First-principles data

crystal	space group	system	experiment	method	result
LuYSi2	No. 6	-	-	DFT (r2SCAN)	average DOS within approximately ±0.4 eV of the Fermi level 0.460 states/eV per atom; Hill-averaged shear modulus G_H 72.00 GPa; Young's modulus (Voigt–Reuss–Hill average) 173.2 GPa; enthalpy of mixing ΔH_mix from the Cmcm end members YSi and LuSi 10.22 meV per atom; ν_H 0.203; v_L (polycrystal) 5.499 km s⁻¹
Ag5LaF8	No. 119	-	-	DFT (r2SCAN)	lattice parameter along the a axis 7.572 Å; c-axis lattice parameter 7.459 Å
tetragonal LaVO4	I41/amd	-	LaVO4 (I41/amd): bulk modulus 93 GPa (nanostructure, high-pressure XRD)	MACE-MPA-0 (machine-learned potential)	bulk modulus 107 GPa
PdIrTi6	No. 200	iridium-site cobalt, 1 in 4	-	SG4	average DOS within approximately ±0.4 eV of the Fermi level 1.363 states/eV per atom